Calculated properties

Q: What does SevenNet-l3i5 (machine-learned potential) give for monoclinic Ga5N2PSbAs [Cm]?
A: The volume is 18.4 Å³ per atom.

Q: What does rev-vdW-DF2 give for monoclinic VHfSe4 [C2/m]?
A: The volume is 22.4 Å³ per atom.

Q: What does PBEsol give for CoPd [P-6m2]?
A: The volume is 12.8 Å³ per atom.

Task: estimate the rigid-ion Morse (force field) result for orthorhombic SnGeTi2O8 [Pmmm].
Answer: volume 10.6 Å³ per atom

Task: estimate the PET-OMat-S (machine-learned potential) result for trigonal NiPtFe [P3m1].
Answer: volume 13.1 Å³ per atom

Q: What does PBEsol give for LaScNb2O8 [Cm]?
A: The volume is 13.2 Å³ per atom.

Task: estimate the GFN1-xTB (tight binding) result for trigonal Si2GeC [P3m1].
Answer: volume 16.6 Å³ per atom

Task: estimate the LDA result for orthorhombic barium monosilicide [Cmcm].
Answer: volume 29.4 Å³ per atom
Experiment gives it a volume of 30.97 Å³/atom (diffraction).